With RPA@r²SCAN, we obtain for hexagonal Zr₂Sn in P6₃/mmc (remark: doubtful: it includes the strain energy of another functional's geometry) an enthalpy of formation of -0.56 eV/atom. With N12, we obtain for rhombohedral Cs₂K₂ZnBi₂ in R-3m an elastic stiffness c33 of 27.52 GPa, an elastic stiffness c44 of 3.20 GPa, a Poisson's ratio (Voigt–Reuss–Hill average) of 0.268, an aggregate compressional wave velocity VP of 2.011 km/s, a transverse elastic wave velocity in the polycrystal of 1.133 km/s and a Debye temperature (elastic) of 101.5 K. Calculations on rhombohedral RuCoSi₄ in R-3m (at p = 20 GPa) with TPSS yield an electronic DOS in a window of about ±0.4 eV centered on the Fermi energy of 0.348 states/eV per atom. With PBEsol, we obtain for tetragonal NbPd₉Au₂ in I4/mmm an electronic DOS in a window of about ±0.4 eV centered on the Fermi energy of 0.916 states/eV per atom. With HSEsol+SOC, we obtain for trigonal Zr₃Se₂Te₄ in P-3m1 a calculated electronic band gap of 0.00 eV. Calculations on Ag2Ni3TaO8 in R-3m with PBE+U yield a magnetic moment per atom of 0.21 μ_B/atom. Calculations on Zr3Ni4Ge4 in Immm with PBEsol yield an electronic DOS in a window of about ±0.4 eV centered on the Fermi energy of 0.439 states/eV per atom. Calculations on trigonal Cd₆S₂SeTe₃ in P3m1 with r²SCANh yield a calculated electronic band gap of 1.04 eV. Calculations on NaSrSnBiO6 in F-43m with r2SCAN yield a volume per atom of 13.7 Å3/atom. With HSE06, we obtain for SrLa2Al2Ge4 in P-1 (P-1 order) a calculated electronic band gap of 0.00 eV. With r²SCAN+rVV10, we obtain for tetragonal CdMnSi in P4/nmm an electronic DOS in a window of about ±0.4 eV centered on the Fermi energy of 0.474 states/eV per atom and a largest atomic spin magnetic moment of 2.500 μ_B. With LDA, we obtain for CdZrO3 in R-3 (at 6 GPa) a volume per atom of 12.2 Å3/atom. Calculations on monoclinic HfTiTe₄ in P2/c with r²SCAN+D3(BJ) yield an electronic DOS in a window of about ±0.4 eV centered on the Fermi energy of 0.384 states/eV per atom. Calculations on scheelite-type CaMoO₄ in I4₁/a with DD-r²SCANH yield a calculated direct band gap of 6.146 eV. Measurements on CaMoO4 (I41/a) find a band gap of 4.5 eV (tetragonal scheelite, single crystal, optical absorption). With LDA, we obtain for triclinic AgAu₃O₄ in P-1 (43% unlike-species pairs, P-1 ordering) an electronic DOS in a window of about ±0.4 eV centered on the Fermi energy of 0.376 states/eV per atom. With SCAN+rVV10, we obtain for tetragonal ScFe₂Ga₄ in I4/mmm (at p = 8 GPa) a magnetic moment per atom of 0.61 μ_B/atom. With PBEsol, we obtain for PbZnSSe in R3m (on the lattice of HgZnSSe) a me* of 0.52 mₑ. Calculations on ReFe4Co4Ni in P4mm with PBEsol+DMFT yield a largest long-lived d-shell local moment in the paramagnetic state of 2.275 μ_B and an instantaneous d-shell moment (maximum over sites) of 2.603 μ_B. Calculations on rhombohedral CdInAsS in R3m with HSE06 yield a calculated direct band gap of 0.912 eV and an orientationally averaged effective hole mass (harmonic average) of 0.153 mₑ. Calculations on D022 VPt₃ (FM state) with PBEsol+SOC yield a calculated electronic band gap of 0.00 eV. Calculations on hexagonal CsY₂TlTe₄ in P-6m2 ((0001) in-plane biaxial strain of +2.4%) with HSE06 yield a strain perpendicular to the (0001) plane of -1.647 %. Calculations on monoclinic In₆S₂Se₂Te₅ in C2/m with TM yield an electronic DOS in a window of about ±0.4 eV centered on the Fermi energy of 0.234 states/eV per atom. With HSE06, we obtain for monoclinic Mg₂Cr₂O₇ in C2/m (parallel spin configuration) a largest atomic spin magnetic moment of 1.236 μ_B. Calculations on trigonal Ga₄Al₄Se₇S in P3m1 (at p = 3 GPa) with rVV10 yield a calculated direct band gap of 0.777 eV.